La3Al15Ti5O37 in Cc by HSE06 → volume 10.4 Å³/atom; vs experimental value: volume 9.93 Å³/atom (293 K, diffraction)
Y3AlTe6 in R-3, at 2 GPa by evGW@r2SCAN → calculated smallest direct gap 2.018 eV
CdBi2O4 in C2/m by HISS → calculated band gap 3.07 eV
BaLi4Sb2 in R-3m, under +4.5% shear between [0001] and [11-20] by HSE06 → calculated band gap 0.94 eV
Cs2LiNF6 in Fm-3m, at 3 GPa by HSE06 → lattice constant a 8.309 Å, density 4.640 g/cm³, mean distance to the nearest neighbour 2.097 Å, shortest distance from N to its first shell of neighbours 1.820 Å, longest distance from N to its first shell of neighbours 1.820 Å, change in volume -6.236 %
YbRu3B2 in P6/mmm by HSE06 → density of states within about 0.2 eV of the Fermi level 0.549 states/eV per atom
SrYMg4Pt2 in Amm2 by HSE06 → volume 23.2 Å³/atom
Sr6TeS4Se in C2/m, under 2 GPa by PBEsol (remark: doubtful) → mean electron effective mass 0.38 m_e